Compound; Symmetry; Case; Functional; Remark; Result; expt.
PbSiGe2; R3m; -; SevenNet-0 (machine-learned potential); doubtful: it relaxed to a cell whose proportions differ from the given one's by over 8%; compression modulus 41 GPa; -
SnSiMoO6; R3, #146; -; LDA; doubtful: it includes the strain energy of another functional's geometry; ΔEf -2.18 eV/atom; -
Sc2In2GaN5; R3m, #160; +3% uniaxial deformation along [0001], cell otherwise fixed; PBEsol; -; conduction-band effective mass 0.33 m_e; -
Ag5Cu2Al5; P3m1, #156; +4.5% shear, axes [1-100] and [11-20]; rev-vdW-DF2; doubtful; energy difference ΔE with respect to the unstrained lattice 0.506 meV atom⁻¹; -
alpha-germanium; -; -; RPBE; -; atomic volume 24.5 Å³ per atom; volume 22.64 Å³/atom (298 K, diffraction)
ZrTiSi4; F222, #22; 2.5 GPa; vdW-DF2; -; electronic density of states near the Fermi level (within about 0.2 eV) 0.385 states/eV per atom; -
Al5InAs6; Cm, #8; in the InGa5As6 lattice; PBEsol; -; "average distance from each atom to its closest neighbor 2.463 Å; average distance from the Al site to its 4 nearest neighbors 2.460 Å"; -
Ag3Cu3Sn2; Pmm2; +1.5% biaxial strain in the (001) plane; revPBE+D3(BJ); -; electronic density of states near the Fermi level (within about 0.2 eV) 0.250 states/eV per atom; -
CuCl2 (copper(II) chloride); -; nanosheet; PBEsol; -; magnetic moment 0.00 Bohr magnetons per atom; -
LaTeCl; P4/nmm, #129; -3.6% strain applied along the [110] axis; r²SCAN; -; "a-axis length 4.487 Å; lattice parameter c 8.415 Å; theoretical density 5.924 g/cm³; average distance from each atom to its closest neighbor 3.104 Å; shortest Cl–neighbor distance in the first coordination shell 3.018 Å; distance from chlorine to the furthest atom in its first coordination sphere 3.238 Å"; unstrained LaTeCl (P4/nmm): a = 4.517, c = 8.274 Å (X-ray diffraction)
L12 Fe3Pt; Pm-3m; -; r²SCAN; -; atomic volume 13.1 Å³ per atom; volume 14.49 Å³/atom (diffraction)
pyrite-type nickel diarsenide; Pa-3, #205; -; PET-OMAD-S (machine-learned potential); -; "vL (polycrystal) 5.115 km/s; aggregate shear-wave velocity VS 2.687 km/s; Debye temperature (elastic) 358.1 K"; -